DFT results

rhombohedral Mg2Sn2S3Se (space group R-3m, rhombohedral) by DFT-PBEsol -> mean atomic volume 21 Å³/atom
WTiSn2Te8 (space group C2/m) by PET-OMAD-S (machine-learned potential) -> mean atomic volume 30 Å³/atom
rhombohedral Ni2CuSn4 (space group R-3m, rhombohedral), -1% biaxial strain in the (0001) plane by DFT-r2SCAN -> lattice constant a 4.138 Å, length of lattice vector c 26.14 Å, volumetric mass density 8.430 g cm⁻³, ⟨dNN⟩ 2.575 Å, d_min(Cu–first shell) 2.514 Å, longest Cu bond length in the first coordination shell 2.723 Å
rhombohedral GaIn4AsSb4 (space group R3m, rhombohedral) by PET-OMAD-S (machine-learned potential) -> single-crystal elastic constant C44 18.78 GPa, Poisson's ratio (Voigt–Reuss–Hill average) 0.302, Vickers hardness (empirical model) 2.989 GPa, vL (polycrystal) 3.528 km s⁻¹, polycrystalline shear wave velocity 1.877 km s⁻¹, elastic Debye temperature θD 196.2 K
rhombohedral Sc3Zr2N4 (space group R-3m, rhombohedral) by AM05 (remark: doubtful: it includes the strain energy of another functional's geometry) -> formation energy from the elements -2.0 eV per atom
tetragonal Fe5Pt4Mn (space group P4/mmm, tetragonal) by MACE-MPA-0 (machine-learned potential) -> formation energy from the elements -0.2 eV per atom
Hf3Br2Cl4 (space group P3m1) by SevenNet-0+D3(BJ) (machine-learned potential) (remark: without LO-TO splitting) -> top zone-centre optical mode 285 1/cm
Ge3S4Se2, isolated sheet by DFT-PBEsol -> ⟨dNN⟩ 2.425 Å, vertical distance between the top and bottom atoms 3.103 Å, lattice constant a 3.452 Å, b 17.92 Å, average Ge-site bond length (6 nearest neighbors) 2.453 Å
tetragonal WPd3 (space group P4/mmm, tetragonal) by MACE-MPA-0 (machine-learned potential) -> single-crystal elastic constant C44 98.79 GPa, Poisson's ratio (Voigt–Reuss–Hill average) 0.319, vL (polycrystal) 4.826 km s⁻¹, polycrystalline shear wave velocity 2.489 km s⁻¹, elastic Debye temperature θD 333.0 K
Cr3Si-type V3Ni, -3% uniaxial strain along [111] by DFT-PBEsol -> mean atomic volume 12 Å³/atom
monoclinic bismuth(III) telluride (space group C2, monoclinic) by rev-vdW-DF2 (remark: doubtful: the gap is so narrow that the bands may be inverted) -> directionally averaged hole effective mass (harmonic mean) 0.150 m₀ [observed: Bi2Te3 (R-3m): hole mass 0.2 m_e (300 K)]
tetragonal Cs3NbO4 (space group I-42m, tetragonal) by DFT-PBEsol -> formation energy from the elements -2.2 eV per atom
Lu2NiZnO6 (space group C2/m) by DFT-PBEsol -> formation energy from the elements -2.3 eV per atom
tetragonal Ta2RuCo (space group P4/mmm, tetragonal), at 4 GPa by DFT-PBEsol -> lattice constant a 3.052 Å, length of lattice vector c 6.229 Å, volumetric mass density 14.94 g cm⁻³, ⟨dNN⟩ 2.639 Å, d_min(Ru–first shell) 2.709 Å, longest Ru bond length in the first coordination shell 3.115 Å
monoclinic cadmium tin arsenide (space group Cm, monoclinic) by DFT-r2SCAN -> mean atomic volume 29 Å³/atom
tetragonal CaIn2Te4 (space group I422, tetragonal) by DFT (LDA) -> electron effective mass 0.21 m₀
Li6UO6 (space group R-3m), +2% uniaxial strain along [1-100] by MACE-MPA-0 (machine-learned potential) -> ΔE vs. the undeformed cell 1.712 meV/atom, uniaxial stress (tension positive) 2.339 GPa
orthorhombic HfZrTa6Ge4 (space group Amm2, orthorhombic) by SCAN (remark: doubtful: it includes the strain energy of another functional's geometry) -> formation energy from the elements -0.5 eV per atom
rhombohedral LaGaB2O6 (space group R-3, rhombohedral), on the lattice of YGaB2O6 by DFT-HSE06 (remark: doubtful) -> directionally averaged hole effective mass (harmonic mean) 2.123 m₀
Y3Ta2N5O2 (space group I4/mmm) by DFT (LDA) -> calculated direct gap Eg,dir 0.311 eV
TaMnPd6 (space group P4/mmm) by DFT-PBEsol -> DOS within ~0.2 eV of EF 0.351 states/eV per atom, DOS spin polarization near EF 31.87 %, maximum site-projected spin moment 3.941 μ_B, element-resolved orbital moment for the most magnetic element 0.018 μ_B, G_Hill 94.63 GPa, Young's modulus (Voigt–Reuss–Hill average) 246.3 GPa
LaMn7O12 (space group Im-3), at 6 GPa by DFT-HSE06 -> maximum site-projected spin moment 3.931 μ_B [observed: LaMn7O12 (monoclinic quadruple perovskite I2/m, C2/m) at ambient pressure: ordered moment 3.86 μB (for Mn, 1.5 K, neutron powder diffraction)]
rhombohedral Mg3MoO6 (space group R3, rhombohedral) by RPA@r2SCAN -> formation energy from the elements -2.6 eV per atom
hexagonal nickel carbide (space group P6322, hexagonal), +2.25% biaxial strain in the (10-10) plane, other dimensions held by PET-MAD-S 1.6 (machine-learned potential) -> ΔE vs. the undeformed cell 13.63 meV/atom, ⟨σ∥⟩ (tension positive) 9.604 GPa